Calculated properties

Task: estimate the SevenNet-l3i5 (machine-learned potential) result for Ti2RuNiSb2 (space group I-42d).
Answer: C44 41.84 GPa, VRH Poisson's ratio 0.355, longitudinal acoustic velocity (polycrystalline average) 4.959 km/s, polycrystalline transverse sound velocity 2.353 km/s and Debye temperature from elastic wave velocities 298.6 K

Task: estimate the DFT-r2SCAN result for the (11-20) face of CrNbCN (space group No. 160) (9.2-Å-thick slab) (remark: doubtful).
Answer: γ_surf 2.8 J m-2

Q: What does DFT (LDA) give for Mg2Al2S3Te2 (space group No. 164)?
A: The CBM effective mass is 0.32 m_0.

Q: What does DFT-r2SCAN give for a neutral interstitial nitrogen atom in Mg15Bi (space group No. 187) (supercell of 32 atoms)?
A: The N(E) within ~0.4 eV of E_F is 0.391 states/eV per atom.

Task: estimate the DFT-PBEsol result for LaIr2GeP (space group P4/nmm).
Answer: B_0 183 GPa

Q: What does DFT-r2SCAN give for a substitutional tin impurity at the aluminum site (site 1 of 2) in GaAl4As3Sb2 (space group No. 119) (site fraction 1/20) (remark: doubtful)?
A: The energy of substitution is 1.6 eV.

Q: What does DFT-r2SCAN give for a substitutional zinc impurity at the cobalt site in double perovskite Sr2CoNbO6 (space group No. 225) (site fraction 1/4) (remark: doubtful: the cells may be in different spin or electronic states, so their differences needn't come from the stated change)?
A: The total spin moment per cell is 13 μB.

Q: What does DFT-r2SCAN give for Cr substituting for Mg in Mg2Si (space group Fm-3m) (1 in 32)?
A: The total spin moment per cell is 4.002 μB and the highest spin moment of any atom is 3.825 μB.

Q: What does DFT (LDA) give for a substitutional mercury impurity at the aluminum site (14-fold site) in ScTiCu4Al2 (space group No. 123) (site fraction 1/8) (remark: doubtful: it includes the strain energy of another functional's geometry)?
A: The energy of substitution is 0.6 eV.

Task: estimate the DFT-HSE06 result for a neutral Zn-on-S antisite in Cd3ZnSTe3 (space group Amm2) (32-atom cell).
Answer: calculated largest gap near E_F 0.852 eV and calculated energy gap between occupied and unoccupied states 0.852 eV

Q: What does SevenNet-0 (machine-learned potential) give for the (100) face of BiSO3F (space group No. 11) (9.1-Å-thick slab)?
A: The γ_surf is 0.2 J m-2.

Task: estimate the DD-r2SCANH result for NaFeGe2O6 pyroxene (remark: not the ground state).
Answer: calculated largest gap near E_F 5.095 eV, calculated energy gap between occupied and unoccupied states 5.095 eV and highest spin moment of any atom 4.219 μB
In the lab, it shows an ordered moment of 4.09 μB (single crystal, for Fe, single-crystal neutron diffraction).

Task: estimate the DFT-r2SCAN result for CsRb2CdF5 (space group No. 71).
Answer: B_0 37 GPa

Task: estimate the rVV10 result for a substitutional antimony impurity at the tantalum site in TaWS3Se (space group No. 8) (Sb doping level: 16.7%).
Answer: N(E) within ~0.4 eV of E_F 0.365 states/eV per atom

Q: What does SevenNet-0 (machine-learned potential) give for a substitutional arsenic impurity at the tellurium site (5-fold site) in a sheet of InSbTe2 (site fraction 1/16)?
A: The energy of substitution is 0.4 eV.

Q: What does DFT (LDA) give for the (010) surface of ZnSnAsSb (space group Cc) (12.9 Å film)?
A: The valence band maximum below the vacuum level is 4.8 eV.

Q: What does HSE12 give for the (001) face of GaAlCl4 (space group No. 14) (4.7-Å-thick slab)?
A: The valence band maximum below the vacuum level is 7.8 eV.

Task: estimate the SCAN result for a neutral native sulfur interstitial in BiSF (space group No. 186) (supercell of 24 atoms) (remark: doubtful: the cells may differ in a second way, such as a distortion that only some of them made, so their differences needn't come from the stated change).
Answer: calculated largest gap near E_F 1.513 eV and calculated energy gap between occupied and unoccupied states 1.513 eV

Q: What does DFT-HSE06 give for a neutral oxygen vacancy (site 4 of 4) in TaNbO4 (space group No. 80) (24-atom cell, μ_i = μ_i(pure element))?
A: The E_f is 6.2 eV.

Task: estimate the r2SCAN+rVV10 result for FeNiTe (space group No. 164).
Answer: calculated electronic band gap 0.0 eV

Task: estimate the PET-MAD-S 1.6+D3(BJ) (machine-learned potential) result for the (110) face of Cs2Sb (space group No. 62) (8.8-Å-thick slab).
Answer: γ_surf 0.3 J m-2

Task: estimate the HISS result for LaCuHf2N4 (space group No. 63).
Answer: mean atomic volume 13 Å^3/atom

Q: What does r2SCAN+D3(BJ) give for a neutral nitrogen vacancy (site 3 of 5) in In4GaN5 (space group No. 160) (supercell of 30 atoms) (remark: doubtful)?
A: The total spin moment per cell is 0.465 μB and the highest spin moment of any atom is 0.027 μB.

Task: estimate the DFT-HSE06 result for a substitutional manganese impurity at the rhodium site in RuRhCo (space group No. 156) (site fraction 1/9) (remark: doubtful: the cells may be in different spin or electronic states, so their differences needn't come from the stated change).
Answer: N(E) within ~0.4 eV of E_F 0.675 states/eV per atom, spin polarization near E_F -6.93 % and total spin moment per cell 31.64 μB